Calculated properties

DFT-r2SCAN gives CoRu2Ni (P3m1) a magnetization M of 0.62 μB per atom.
DFT-PBEsol gives YPbPSe (P4/mmm) a calculated energy band gap of 0.00 eV.
DFT-PBE gives Sr2CoTeO6 (I4/m) a calculated energy band gap of 0.00 eV.
DFT (LDA) gives PbCdF4 (P4/mmm) a mean atomic volume of 14.3 Å³ per atom.
PET-OMAD-S (machine-learned potential) predicts that RuVO4 (Cmmm) (-1.5% biaxial strain in the (001) plane) has a mean atomic volume of 9.7 Å³ per atom.
DFT-PBE gives LiLaVO4 (P4/nmm) (spins ferromagnetic) a magnetization M of 0.11 μB per atom.
DFT-PBEsol gives GeSi2O6 (C222) (+1.5% uniaxial strain along [010], other dimensions held) a calculated min. direct gap of 4.559 eV.
DFT-PBEsol gives YAlGa6N8 (C2/m) a mean atomic volume of 10.0 Å³ per atom.
DFT-PBEsol gives HfSiN2O (Cc) a calculated density of 5.510 g/cm^3, a ⟨d_NN⟩ of 1.725 Å, a unit-cell parameter a of 10.05 Å, a b-axis length of 5.630 Å, a c-axis lattice parameter of 5.342 Å and a β (conventional cell) of 91.41 °.
HSE06@PBE predicts that M-YTaO4 (C2/c) has a calculated energy band gap of 5.95 eV. As measured, YTaO4 (C2/c) has a band gap of 5.0 eV (transmittance).
DFT-r2SCAN predicts that YSc2InN4 (P4mm) (-0.75% biaxial strain in the (001) plane) (remark: without LO-TO splitting) has a highest phonon wavenumber at q = 0 (without LO–TO splitting) of 614 cm-1.
DFT (LDA) gives Fe3CoMn3 (Cm) (-1% biaxial strain in the (100) plane) (remark: doubtful) a density of states N(E) averaged over approximately E_F ± 0.2 eV of 1.490 states/eV per atom.